Calculated properties

[PET-OMat-S (machine-learned potential)] Co4FeTa (F-43m) (remark: without LO-TO splitting): maximum zone-center phonon frequency (no LO-TO splitting) = 375 cm⁻¹
[DFT-LDA] BiPt8Sc2 (P4/mmm): calculated bandgap = 0.00 eV
[GGA-PBEsol] LuNaSe2 (R-3m): density ρ = 6.142 g/cm³, average nearest-neighbor distance = 2.844 Å, cell parameter a = 4.012 Å, length of lattice vector c = 20.71 Å, average of the 6 shortest interatomic distances from the Lu site = 2.796 Å
[r2SCAN+D3(BJ)] SbN9 (R-3), at a pressure of 2 GPa: median photon energy hν for optical transitions = 5.730 eV
[r2SCAN meta-GGA] GaCuBeSe3 (Cc), (001)-plane biaxial strain: -0.5%: E_strain = 0.530 meV/atom, mean in-plane stress (negative in compression) = -0.802 GPa
[PET-OMat-S (machine-learned potential)] RhPtCa2Si2 (P21/m), (001)-plane biaxial strain: -1.5%: volume = 19.7 Å^3/atom
[MACE-MPA-0 (machine-learned potential)] Rb6OSe2 (P-3m1) (remark: without LO-TO splitting): maximum zone-center phonon frequency (no LO-TO splitting) = 256 cm⁻¹
[rVV10] C32H22Br2O2 (P-1), at a pressure of 2 GPa: volume = 9.1 Å^3/atom [measured: C32H22Br2O2 (P-1) at ambient pressure: volume = 10.48 Å³/atom (153 K, diffraction)]
[r2SCAN meta-GGA] ScZrP2 (P4/mmm): volume = 18.6 Å^3/atom
[GGA-PBEsol] Fe2Te3O12 (P21/c) (remark: not the ground state): incompressibility = 31 GPa
[GGA-PBEsol] Fe2PtAl3 (P4/mmm): density of states within about 0.2 eV of the Fermi energy = 0.744 states/eV per atom, spin polarisation near the Fermi level = -40.80 %, maximum spin magnetic moment on a single atom = 0.269 Bohr magnetons
[GGA-PBEsol] Au3CuNi8 (P-6m2), at a pressure of 1.5 GPa: volume = 12.3 Å^3/atom
[SevenNet-l3i5+D3(BJ) (machine-learned potential)] RhRb5SeO2 (P4/mmm): incompressibility = 23 GPa
[HSE06 hybrid DFT] ordered Ga0.25Al0.75P0.5As0.5 (Amm2), (010)-plane biaxial strain: -2.4%: cell parameter a = 3.850 Å, b-axis length = 8.008 Å, length of lattice vector c = 10.88 Å, density ρ = 3.587 g/cm³, average nearest-neighbor distance = 2.370 Å, shortest bond length from Ga to its first coordination sphere = 2.353 Å
[DFT-LDA] Ta2HfSiC4 (P3m1), on the lattice of Ta2TiSiC4: density of states within about 0.2 eV of the Fermi energy = 0.431 states/eV per atom
[r2SCAN meta-GGA] Ti3WO8 (Immm): volume = 10.7 Å^3/atom
[HSE03] VZr3Se5Te3 (P3m1), on the lattice of VPt3Se5Te3: calculated bandgap = 0.00 eV
[r2SCAN meta-GGA] ordered Si0.25Ge0.75 (P3m1): volume = 22.1 Å^3/atom
[DFT-LDA] AgCN (R3m), (11-20)-plane biaxial strain: -1% (remark: doubtful: it relaxed to a cell whose proportions differ from the given one's by over 8%): effective mass of electrons = 0.47 m₀
[PET-OMat-S (machine-learned potential)] Mg2NbN3 (Cmce): E_f = -0.73 eV atom⁻¹
[GGA-PBEsol] ZnCo4Si3 (R3), (0001)-plane biaxial strain: -2.4%: density of states within about 0.2 eV of the Fermi energy = 0.772 states/eV per atom, spin polarisation near the Fermi level = -5.39 %, maximum spin magnetic moment on a single atom = 0.255 Bohr magnetons, E_strain = 16.25 meV/atom, mean in-plane stress (negative in compression) = -9.594 GPa
[r2SCAN meta-GGA] GaFeMn6O2 (Fm-3m): single-crystal elastic constant C44 = 67.40 GPa, maximum spin magnetic moment on a single atom = 3.567 Bohr magnetons, ν_VRH = 0.189, polycrystalline P-wave velocity = 4.857 km/s, polycrystalline transverse sound velocity = 3.007 km/s, Debye temperature from elastic constants = 421.3 K
[HSE06 hybrid DFT] WLa2 (I4/mmm): volume = 30.3 Å^3/atom
[DFT-LDA] Al3Sb2As (Cmcm), under uniaxial strain of +2.4% in the [001] direction: density of states within about 0.4 eV of the Fermi energy = 0.383 states/eV per atom
[r2SCAN meta-GGA] Rh3PtCu4 (P2/m): density of states within about 0.2 eV of the Fermi energy = 0.802 states/eV per atom
[HSE06 hybrid DFT] ScBiSn2Se2S3 (Cm), (001)-plane biaxial strain: +1.2%: calculated bandgap = 0.99 eV
[TM] benitoite-type BaSi4O9: volume = 12.3 Å^3/atom
[HSE06 hybrid DFT] V2WO6 (P42/mnm): magnetization M = 0.44 μB/atom
[PET-OMat-S (machine-learned potential)] In3AlN2Sb2 (Amm2): E_f = 0.15 eV atom⁻¹
[r2SCAN meta-GGA] Sr4Te3 (R-3m): cell parameter a = 4.674 Å, length of lattice vector c = 46.04 Å, density ρ = 4.194 g/cm³, average nearest-neighbor distance = 3.333 Å, shortest bond length from Sr to its first coordination sphere = 3.328 Å, maximum first-shell Sr–neighbour separation r_max = 3.345 Å
[GGA-PBEsol] ordered Ga0.25Sc0.75N (C2/m): effective mass of electrons = 0.31 m₀
[r2SCAN meta-GGA] Hf4N3 (C2/m), (001)-plane biaxial strain: -3%: maximum first-shell N–neighbour separation r_max = 2.301 Å, (001) out-of-plane strain = 2.511 %